Calculated properties

| Compound | Symmetry | System | Functional | Remark | Result | experimental value |
|---|---|---|---|---|---|---|
| Cs₂PbCl₅Br | I4mm | - | mBEEF | - | ΔEf -1.55 eV/atom | - |
| La₂AgPb | Fm3̄m | - | r2SCAN | - | mean atomic volume 30.2 Å³ per atom | - |
| Ti₅Ir | Cmmm | - | MS-B86bl | doubtful: it includes the strain energy of another functional's geometry | structural energy difference relative to the C2/m form 16.66 meV atom⁻¹ | - |
| Sc3Cd2In | P4/mmm | - | LAK | - | average DOS within approximately ±0.2 eV of the Fermi level 0.799 states/eV per atom | - |
| Pb6CdSTe6 | R3m | -1% biaxial strain in the (0001) plane | GFN1-xTB (tight binding) | - | energy relative to the unstrained structure 1.068 meV atom⁻¹; average of the two in-plane principal stresses (tension taken as positive) -0.658 GPa | - |
| tetragonal CaTiO₃ | I4/mcm | uniaxially strained by -0.75% along [001] | PBEsol | doubtful | hole effective mass (harmonic mean over directions) 1.957 m0 | - |
| Fe4Ga3Ge | P4/mmm | - | HSE06 | doubtful: it relaxed to a cell whose proportions differ from the given one's by over 8% | magnetic moment 0.77 Bohr magnetons per atom | - |
| hcp Ni | P63/mmc | -3% biaxial strain in the (10-10) plane, other dimensions held | LDA | - | average DOS within approximately ±0.2 eV of the Fermi level 1.844 states/eV per atom; Fermi-surface average of vF 2.054 10⁵ m/s; spin polarization near EF -81.48 %; largest on-site spin moment 0.596 μ_B; energy relative to the unstrained structure 36.85 meV atom⁻¹; average of the two in-plane principal stresses (tension taken as positive) -20.77 GPa | unstrained Ni (Fm-3m): ordered moment = 0.62 μB (for Ni, neutron scattering) |
| MoIrCo | P2₁/m | - | r2SCAN | - | density 14.51 g/cm^3; average nearest-neighbour interatomic distance 2.560 Å; lattice parameter a 4.614 Å; length of lattice vector b 4.230 Å; unit-cell parameter c 4.667 Å; β angle of the conventional unit cell 119.3 ° | - |
| InGa₂Al₃As₆ | P3m1 | uniaxially strained by +0.8% along [112̄0] | HSE06 | - | lattice parameter a 4.051 Å; unit-cell parameter c 20.01 Å; density 4.562 g/cm^3; average nearest-neighbour interatomic distance 2.474 Å; minimum first-shell distance around As 2.450 Å; d_max from As to its first coordination shell 2.635 Å | - |
| Hf₂TiSiO₈ | P2/m | at 9 GPa | MS-B86bl | - | calculated E_gap 2.52 eV | - |
| CaLaPd₂Si₄ | Amm2 | - | PBEsol | - | average DOS within approximately ±0.2 eV of the Fermi level 0.420 states/eV per atom; GH 46.44 GPa; aggregate Young's modulus Y (VRH) 121.5 GPa; Hill-averaged Poisson ratio 0.308; aggregate compressional wave velocity VP 5.478 km s⁻¹; S-wave velocity of the polycrystalline material 2.883 km s⁻¹ | - |